Computed values

MgFeAlO4 (Imma), Cl substituting for O (next to 2 Al, 1 Fe and 1 Mg), 1 in 16 by PBEsol (remark: doubtful: the cell isn't fully relaxed) → substitution energy 2.64 eV
LiLaSn2 (Cmcm), Lu_La center, x_Lu = 25% by r2SCAN (remark: doubtful: the cells may differ in a second way, such as a distortion that only some of them made, so their differences needn't come from the stated change) → average DOS within approximately ±0.4 eV of the Fermi level 0.260 states/eV per atom
Cs4CuAg3O4 (Fmm2) by PBEsol → formation energy -0.84 eV/atom
CsC2N2I3 (Pmmn), O_N center, 1 out of 8 by HSE06 (remark: doubtful: it includes the strain energy of another functional's geometry) → substitution energy -1.57 eV
Y2RhGa6 (P-3), N_i× center, 27-atom simulation cell, with respect to the elemental phases by HSE06 (remark: doubtful: it includes the strain energy of another functional's geometry) → defect formation energy 0.31 eV
wolframite-type ScNbO4, Mn_Nb center, 1 out of 4 by HSE06 → calculated width of the largest electronic gap close to EF 2.449 eV, calculated energy of the lowest unoccupied state relative to the highest occupied state 0.761 eV, total spin magnetic moment of the cell 2 μ_B, highest spin moment of any atom 2.440 μ_B [experimental value: undoped ScNbO4 (monoclinic wolframite-type, P2/c): band gap 4.8 eV (powder, UV-vis diffuse reflectance)]
In6P2AsSb3 (Pmm2), Va_In× center (site 2 of 6), 24-atom simulation cell, with respect to the elemental phases by HSE06 (remark: doubtful: it includes the strain energy of another functional's geometry) → defect formation energy 3.19 eV
(1 1 0) FePd4 surface (I4/m), 12.9 Å thick film by r2SCAN → average DOS within approximately ±0.2 eV of the Fermi level 0.752 states/eV per atom, spin polarization near EF -64.85 %, highest spin moment of any atom 3.516 μ_B
WSnS4 (C2/m), 2D sheet, N = 4 layers by r²SCAN+rVV10 → E_vac − EF 6.08 eV
Al3SbAs2 (Imm2) by PET-OMAD-S (machine-learned potential) → average volume per atom 24.8 Å3/atom
AgInSe2 (R-3m), Al_In center, 1 out of 7 by HSE06 → calculated width of the largest electronic gap close to EF 0.361 eV, calculated energy of the lowest unoccupied state relative to the highest occupied state 0.361 eV [experimental value: undoped AgInSe2 (I-42d): band gap 1.18 eV]
Hf3PdNi2Al3 (P-62m) by MS-PBEl → average DOS within approximately ±0.4 eV of the Fermi level 0.456 states/eV per atom